DFT results

SeS3 (Im-3m) by PBEsol+D3(BJ) -> enthalpy of formation 0.13 eV atom⁻¹
VFeCoAl (F-43m), (110) surface, 7.9 Å film by SevenNet-l3i5 (machine-learned potential) -> γ_surf 2.02 J/m2
Mg2CdZn3O6 (R3) by RPBE -> enthalpy of formation -1.64 eV atom⁻¹
C (Fmmm), sheet, 2 layers by LAK -> electron work function 4.24 eV; vs observed: C (graphene, P63/mmc): work function 4.39 eV (monolayer, threshold X-PEEM)
Fe2PAsSe6 (Cm), sheet, 2 layers by rev-vdW-DF2 (remark: doubtful) -> electron work function 5.25 eV
SC16 GaAs, neutral interstitial Li (Li_i), 32-atom cell, As-rich by PET-OMAD-S (machine-learned potential) -> defect formation enthalpy ΔH_f 0.04 eV
YSc2In2N5 (C2/m) by PBEsol -> lattice parameter along the a axis 10.68 Å, b-axis length 3.288 Å, lattice constant c 8.024 Å
(11-20) ZrVWC2 surface (R3m), 6.2 Å film by PBEsol -> electron work function 3.62 eV
GeCrTe3, neutral Te antisite on the Cr site (Te_Cr) in a sheet, 30-atom cell, from the pure elements by r²SCAN -> defect formation enthalpy ΔH_f 2.29 eV
Ti2V2Mn2FeCo (P4mm) by SevenNet-0 (machine-learned potential) -> average volume per atom 12.4 A^3/atom
NiSi2 (Fm-3m) by PBEsol -> average volume per atom 13.1 A^3/atom; vs observed: volume 13.17 Å³/atom (diffraction)
Hf2ZrNbO8 (Amm2), neutral O monovacancy (V_O) (site 5 of 6), 24-atom cell, from the pure elements by PBEsol -> defect formation enthalpy ΔH_f 5.15 eV
TaNiSi (F-43m) by SevenNet-l3i5 (machine-learned potential) -> average volume per atom 14.9 A^3/atom
RuIr (P4/mmm), neutral interstitial H (H_i), 32-atom cell, Ir-rich by PBE (remark: doubtful: it includes the strain energy of another functional's geometry) -> defect formation enthalpy ΔH_f 0.45 eV
Ge2SiN4 (I-42d) by HSE06@PBE -> calculated widest DOS gap near the Fermi level E_F 4.141 eV, calculated gap between the highest occupied and lowest unoccupied levels 4.141 eV
SiGe (Cm), neutral Ge vacancy (site 5 of 6), 36-atom cell by PBEsol -> average outward relaxation of the first-neighbor shell around the defect -0.272 Å, maximum atomic displacement in the host lattice 0.537 Å
YScTa2O8 (P2) by PBEsol -> energy of mixing ΔE_mix (reference states: YTaO4 and ScTaO4, both in space group P2/c) 22.35 meV per atom
AlGaO3 (R-3) by PBE -> calculated band-gap energy 4.11 eV; vs observed: AlGaO3 (alloy, R-3c): band gap 6.45 eV (film, XPS energy-loss onset)
(001) PdNi5 surface (P2/m), 12.2 Å film by vdW-DF-cx -> calculated band-gap energy 0.00 eV
(0001) beta-Ge3N4 surface, 4.6 Å film by LDA -> conduction band minimum below the vacuum level 5.72 eV
Hf4Zr3ScSi4Ge4 (Cm) by RPBE (remark: doubtful: it includes the strain energy of another functional's geometry) -> energy of mixing ΔE_mix (reference states: HfZrSiGe and HfScSiGe, both in space group Pmn21) -0.851 meV per atom
Rb2PdTe2 (Immm), (100) surface, 6.0 Å film by optB88-vdW -> electron work function 3.16 eV
(010) ZrNb3 surface (Cmmm), 7.2 Å film by ADP (force field) -> γ_surf 1.25 J/m2
(001) GeSiN2O surface (P2_1), 9.7 Å film by HSE06@PBE -> conduction band minimum below the vacuum level 3.46 eV
CaP3 (C2/m) by TPSS (remark: doubtful: it includes the strain energy of another functional's geometry) -> enthalpy of formation -0.71 eV atom⁻¹
rock-salt TiN (Fm-3m) by PBE -> DOS within ~0.4 eV of E_F 0.431 states/eV per atom, maximum zone-centre vibrational frequency of the computational cell 545.0 cm-1
WSTe, neutral S monovacancy (V_S) in a sheet, 36-atom cell by HSE06@PBE (remark: doubtful) -> conduction band minimum below the vacuum level 3.04 eV
(11-20) Si5CGe4 surface (R3m), 7.5 Å film by r²SCAN -> electron work function 4.97 eV
Ge3Si (Imm2), (010) surface, 6.5 Å film, hydrogen-capped by r²SCAN -> ionization potential 4.64 eV
Ni4MnCu3 (I4/mmm) by PBEsol -> largest atomic spin magnetic moment 3.249 Bohr magnetons
ScHfRu2 (P4/mmm) by PET-OMAD-S (machine-learned potential) -> average volume per atom 16.1 A^3/atom
(100) NbAs2 surface (C2/m), 4.1 Å film by PET-OMAD-S+D3(BJ) (machine-learned potential) -> γ_surf 1.73 J/m2